Computed values

| crystal | symmetry | method | remark | second-order elastic constant C44 [GPa] | second-order elastic constant C66 [GPa] | lab value |
|---|---|---|---|---|---|---|
| akimotoite (magnesium metasilicate) | No. 148 | r2SCAN | - | 111 | 158 | C44 106 GPa (ilmenite structure, 298 K), C66 152 GPa (ilmenite, single crystal) |
| rhombohedral BiFeO3 | R3c | BLYP | in the listed cell's axes, as a mean over any domains of the calculated Cc structure; from a calculation that gave no moduli | 18.3 | 37.0 | C44 40 GPa (by acoustic pump-probe spectroscopy, on a single crystal) |
| layered perovskite distrontium ruthenate | - | r2SCAN | - | 64.6 | 57.8 | C44 69.5 GPa (tetragonal layered perovskite, single crystal, 4 K, resonant ultrasound spectroscopy), C66 65.5 GPa (tetragonal layered perovskite, single crystal, 4 K, resonant ultrasound spectroscopy) |
| chalcopyrite zinc silicon phosphide | - | r2SCAN | - | 78.5 | 75.7 | - |